Computed values

orthorhombic AlAs₃BGa (space group Imm2, No. 44)
functional: LAK
mean atomic volume: 20.3 Å^3/atom

Cd2Mg2STe3 (space group Pmm2)
functional: LDA
mean atomic volume: 30.5 Å^3/atom

triclinic OS₇Si₄ (space group P1, No. 1)
functional: PBEsol
mean atomic volume: 20.9 Å^3/atom

trigonal AgC₂N₃, +2% [11̄00] uniaxial strain
functional: r2SCAN
remark: doubtful: two programs disagree under PBEsol
mean atomic volume: 14.4 Å^3/atom
experiment: unstrained AgC2N3 (Pnma): volume 14.53 Å³/atom (diffraction)

tetragonal Lu₂SbTe (space group P4/mmm, No. 123)
functional: PET-OMAD-S (machine-learned potential)
mean atomic volume: 27.5 Å^3/atom

cubic CuLiMgZn (space group F4̄3m, No. 216)
functional: vdW-DF3-opt1
mean atomic volume: 14.6 Å^3/atom

orthorhombic CoMn (space group Pmma, No. 51), (001)-plane biaxial strain: +1%
functional: HSE06
mean atomic volume: 10.0 Å^3/atom

Sc2RuNi (space group P4/mmm)
functional: AM05
mean atomic volume: 15.6 Å^3/atom

tetragonal CaGa₃La₂ (space group P4/mmm, No. 123)
functional: LDA
mean atomic volume: 24.3 Å^3/atom

triclinic Ag₂B₂Hg₄S₅Se₃ (space group P1, No. 1)
functional: PET-MAD-S 1.6 (machine-learned potential)
mean atomic volume: 22.0 Å^3/atom

Hg2Zn2Se3S (space group C2)
functional: HSE06
mean atomic volume: 25.2 Å^3/atom

orthorhombic BeCd₄Te₅ (space group Imm2, No. 44)
functional: r2SCAN
mean atomic volume: 32.4 Å^3/atom

hexagonal SnTi₂ (space group P6₃/mmc, No. 194)
functional: HSE06
mean atomic volume: 17.9 Å^3/atom
experiment: volume 17.81 Å³/atom (diffraction)

tetragonal AuIn₂Pd (space group P4/mmm, No. 123)
functional: PBEsol
mean atomic volume: 18.3 Å^3/atom

hexagonal CuHfZn (space group P6̄m2, No. 187)
functional: PBEsol
mean atomic volume: 15.3 Å^3/atom

monoclinic As₂GaIn₃PSb (space group Cm, No. 8)
functional: PET-MAD-S 1.6 (machine-learned potential)
mean atomic volume: 27.8 Å^3/atom

CsHgInF6 (space group P312)
functional: MS-B86bl
mean atomic volume: 23.3 Å^3/atom

orthorhombic Hf₃N₄Nb (space group Pmmm, No. 47)
functional: r2SCAN
mean atomic volume: 11.4 Å^3/atom

monoclinic Al₂Cu₂Rh (space group Cm, No. 8)
functional: HSE06
mean atomic volume: 13.2 Å^3/atom

HfNi2Si2 (space group I4/mmm), -1% uniaxial strain along [001]
functional: PBEsol
mean atomic volume: 13.2 Å^3/atom

Zr3B4 (space group Immm)
functional: r2SCAN-L
mean atomic volume: 12.1 Å^3/atom

tetragonal Cr₄IrRh₃ (space group I4/mmm, No. 139)
functional: PET-OMat-S (machine-learned potential)
mean atomic volume: 12.9 Å^3/atom

tetragonal As₄HfZr₂ (space group I4̄2d, No. 122)
functional: PBEsol
mean atomic volume: 18.7 Å^3/atom

rhombohedral Cd₃PbSeTe₃ (space group R3m, No. 160)
functional: LDA
mean atomic volume: 34.2 Å^3/atom

rhombohedral CuF₆Pt (space group R3̄, No. 148), +1% [0001] uniaxial strain
functional: SevenNet-0 (machine-learned potential)
mean atomic volume: 13.0 Å^3/atom
experiment: unstrained CuF6Pt (P-1): volume 12.28 Å³/atom (diffraction)

tetragonal Ge₂HfV₂Zr (space group P4mm, No. 99)
functional: vdW-DF2
mean atomic volume: 17.8 Å^3/atom

cubic Au₄CaSb (space group F4̄3m, No. 216)
functional: HSE06
mean atomic volume: 21.0 Å^3/atom

orthorhombic InNTi₃ (space group Pmmm, No. 47)
functional: mBEEF
mean atomic volume: 14.9 Å^3/atom

orthorhombic Co₆Ga₃Nb₂Ta (space group Immm, No. 71)
functional: PBEsol
mean atomic volume: 12.7 Å^3/atom

tetragonal Ag₂CdSiTe₄ (space group I4̄2m, No. 121)
functional: HSE12
mean atomic volume: 31.5 Å^3/atom

AlN (space group P42/mnm)
functional: PBEsol
mean atomic volume: 10.9 Å^3/atom
experiment: AlN (P63mc): volume 10.43 Å³/atom (diffraction)

tetragonal Ag₂AlCu (space group P4/mmm, No. 123)
functional: OFR2
mean atomic volume: 14.9 Å^3/atom